Computed values

Formula; Symmetry; Functional; Remark; Average volume per atom [A^3/atom]; measured
Pd5PtAl2; I4/mmm, #139; EAM (force field); -; 15; -
CsRb3OBr2; Immm; DFT-HSE06; -; 40; -
La3PdPtGe2; C2/c, #15; PET-MAD-S 1.6 (machine-learned potential); -; 25; -
W5Ir4Ni; P4/mmm, #123; DFT-r2SCAN; -; 15; -
Sr2CuO2BrI; I4mm, #107; SevenNet-0 (machine-learned potential); doubtful: it relaxed to a cell whose proportions differ from the given one's by over 8%; 24; -
BaInP; P4/nmm, #129; PET-OMAD-S (machine-learned potential); -; 32; -
AlGaO3; P6_1, #169; DFT-PBEsol; -; 13; -
ordered ZnS0.25Te0.75; I-42m, #121; PET-MAD-S 1.6 (machine-learned potential); -; 26; -
LaAlPb2; P-3m1, #164; DFT-r2SCAN; doubtful: this method may have relaxed the cell to another structure than the given one; 30; -
La2PdPtGe2N2; P-4m2, #115; DFT-r2SCAN; -; 18; -
RbNa2AuO2; Pnnm, #58; PET-OMat-S (machine-learned potential); -; 20; volume = 18.90 Å³/atom (diffraction)
Ac2SeSH2; C2/m, #12; DFT-HSE06; -; 21; -
ordered In0.6Ga0.4P; I-4m2, #119; DFT-PBEsol; -; 23; -
Nb3W2Mo2; Fmmm; DFT-PBEsol; -; 16; -
Ba4ZnCd3O4S4; Cm, #8; SevenNet-0+D3(BJ) (machine-learned potential); -; 24; -
Ti2Mo3; R-3m, #166; PET-OMat-S (machine-learned potential); -; 16; -